First-principles data

Formula, Symmetry, experiment, Method, Remark, Result
LiCa7Mn8Te8O48, "P312, No. 149", -, r²SCAN+U, the magnetic order is undecided, max. atomic moment 2.61 Bohr magnetons; saturation magnetization 0.30 T; unsigned degree of spin polarisation at EF 100 %; energy by which FM order is favored over the best competing order 5 meV per magnetic atom
burnt lime (CaO), "Fm-3m, No. 225", "CaO (rocksalt, Fm-3m): bulk modulus 114 GPa (adiabatic)", r2SCAN, -, bulk modulus 105 GPa
Ba2ThAs2Se, "R-3m, No. 166", -, r²SCAN+rVV10, -, theoretical min. direct gap 1.15 eV
barium metatitanate (BaTiO3), "Cmcm, No. 63", BaTiO3 (R3m): volume 12.84 Å³/atom (diffraction), r2SCAN, -, mean atomic volume 18 A^3/atom